Simulation summary

compound & space group & system & expt. & functional & remark & result \\
\hline
10H-CSi & P3m1 & at 12 GPa & CSi (3C) at ambient pressure: band gap 2.3 eV (indirect; same value listed for 0 K and room temperature) & optB86b-vdW & - & theoretical band-gap energy 2.0 eV \\
Ba2CuMg & R3m & - & - & HSE06 & - & DOS near E_F (about ±0.2 eV) 0.744 states/eV per atom; ⟨v_F⟩ 4.342 10⁵ m/s \\
TaNiGa & I4mm & - & - & HSE06 & - & theoretical band-gap energy 0.0 eV \\
delafossite CoO2Pd & - & +2.4% biaxial strain in the (0001) plane & - & PBEsol & - & mean atomic volume 10 Å3/atom \\
CoNi & R-3m & - & - & optB86b-vdW & - & mean atomic volume 11 Å3/atom \\
O2Si & Pnma & - & O2Si (amorphous, silica glass): refractive index 1.459 (fibre); O2Si (α-quartz, P3121): exciton binding energy 0.6 eV (single crystal, approximate, absorption edge minus first exciton peak) & G0W0+BSE & - & lowest direct exciton binding energy 0.958 eV; E_opt (first bright exciton) 7.538 eV; n(589 nm) with excitonic effects 1.593 \\
ordered AlP0.5As0.5 & R3m & - & - & PET-OMat-S+D3(BJ) (machine-learned potential) & - & G_H 42.48 GPa; aggregate Young's modulus Y (VRH) 108.5 GPa; C11 146.6 GPa; C12 53.76 GPa; C13 43.88 GPa; C33 155.6 GPa \\
AlMg2Zn3 & R-3m & - & - & r2SCAN & - & wavenumber of the lowest-lying optical phonon at the Brillouin zone centre (negative if imaginary) 76.43 cm-1 \\
Zr2CuH2 & I4/mmm & - & - & r2SCAN & - & mean atomic volume 12 Å3/atom \\
Ge2PbSi5 & Pmm2 & - & - & r2SCAN & - & density ρ 4.481 g/cc; mean NN distance 2.429 Å; unit cell dimension a 3.995 Å; b 4.000 Å; c-axis length 11.43 Å; mean distance d_avg of the 4 nearest atoms from the Pb site 2.606 Å \\
ordered AlP0.2As0.6Sb0.2 & Imm2 & - & - & PBEsol & doubtful & electron band mass 0.35 m₀ \\
Al2GaN3 & P-3m1 & - & Al2GaN3 (alloy, P63mc): band gap 4.87 eV (film, optical transmittance and reflectance) & HSE06 & - & theoretical band-gap energy 4.3 eV \\
LuMn2Si2 & I4/mmm & - & - & r2SCAN & - & net magnetic moment μ 0.9 Bohr magnetons per atom \\
GeRhSi2Sr & I4mm & - & - & PBEsol & - & DOS near E_F (about ±0.2 eV) 0.365 states/eV per atom; G_H 43.70 GPa; aggregate Young's modulus Y (VRH) 114.7 GPa; C11 140.2 GPa; C12 78.23 GPa; C13 77.33 GPa \\
F5HgRb2 & P4/mmm & - & - & LDA & without LO-TO splitting & top zone-centre optical mode 529 cm-1 \\
KSnH & P21/m & - & - & rSCAN & doubtful: it includes the strain energy of another functional's geometry & formation energy -0.3 eV/atom \\